Calculated properties

ordered In0.4Ga0.2Al0.4N [No. 44]
functional: evGW@r2SCAN
theoretical minimum direct energy gap: 2.349 eV

NaGaSnO4 [No. 82], using the NaGaGeO4 cell parameters
functional: HSE06
theoretical minimum direct energy gap: 4.140 eV

YAgS2 [No. 5]
functional: HSE06
theoretical minimum direct energy gap: 3.324 eV

ordered InSe0.75S0.25 [No. 160], uniaxial [11-20] strain of -1%
functional: HSE06+D3(BJ)
theoretical minimum direct energy gap: 1.311 eV
strain energy: 0.572 meV/atom
σ (uniaxial, tension positive): -0.674 GPa

ordered Al0.5InGa0.5O3 [No. 187], using the ScIn2GaO6 cell parameters
functional: r2SCAN+rVV10
theoretical minimum direct energy gap: 2.109 eV

BaYSe2F [No. 123]
functional: GW (G₀W₀@r2SCAN)
theoretical minimum direct energy gap: 3.337 eV

ordered AlP0.6As0.4 [No. 5], using the Ga5P3As2 cell parameters
functional: HSE06
theoretical minimum direct energy gap: 2.591 eV

BaZnS2 [No. 166]
functional: r2SCAN
theoretical minimum direct energy gap: 3.670 eV

Sr3Al2As3P [No. 5]
functional: r2SCANh
theoretical minimum direct energy gap: 2.035 eV

wurtzite beryllium telluride [No. 186], +0.75% biaxial strain parallel to (11-20)
functional: HSE06
theoretical minimum direct energy gap: 3.541 eV
strain energy: 1.063 meV/atom
mean biaxial stress (tension positive): 1.047 GPa
expt.: unstrained BeTe (F-43m): smallest direct gap 4.2 eV

ordered W0.75Mo0.25SO [No. 6]
functional: r2SCAN+rVV10
theoretical minimum direct energy gap: 1.076 eV

Rb2LiBiCl6 [No. 225]
functional: HSE06
theoretical minimum direct energy gap: 4.965 eV

RbKAuAs [No. 40]
functional: HSEsol+SOC
theoretical minimum direct energy gap: 1.425 eV

CdMg3STe3 [R3m]
functional: HSE06
theoretical minimum direct energy gap: 2.468 eV
direction-averaged hole mass mh (harmonic mean): 0.416 m₀

Cd2GaPN4 [Pmn21]
functional: HSE06
theoretical minimum direct energy gap: 2.042 eV
direction-averaged hole mass mh (harmonic mean): 1.226 m₀

ordered ZnSe0.25S0.5Te0.25 [No. 8], uniaxial [100] strain of +1.2%
functional: DD-RSH-CAM
theoretical minimum direct energy gap: 2.039 eV

InSbS3 [No. 36], uniaxial [010] strain of -2.4%
functional: HSE06+D3(BJ)
theoretical minimum direct energy gap: 1.747 eV
strain energy: 2.214 meV/atom
σ (uniaxial, tension positive): -1.369 GPa

Ba2BiNbO6 [No. 12], uniaxial [001] strain of +0.8%
functional: HSE06
theoretical minimum direct energy gap: 3.096 eV
expt.: Ba2BiNbO6 (double perovskite, R-3): smallest direct gap 3.24 eV (film, UV-vis transmission and reflection)

wurtzite boron arsenide, 16 GPa
functional: DD-RSH-CAM
theoretical minimum direct energy gap: 3.513 eV
expt.: BAs (F-43m) at ambient pressure: smallest direct gap 4.12 eV (298 K, ellipsometry)

ordered Sn0.5Ge0.5O [No. 129], uniaxial [100] strain of +2%
functional: HISS
theoretical minimum direct energy gap: 2.979 eV

NaScBi2O6 [No. 146]
functional: r2SCAN+D3(BJ)
theoretical minimum direct energy gap: 1.129 eV

BeZn5SSe5 [No. 6], 0.5 GPa
functional: LDA
theoretical minimum direct energy gap: 1.419 eV

SrMg2TeO6 [No. 148], 5 GPa
functional: GW (G₀W₀@HSE06)
theoretical minimum direct energy gap: 7.022 eV

ZnPb4Se2Te3 [No. 119]
functional: HSE06
theoretical minimum direct energy gap: 1.052 eV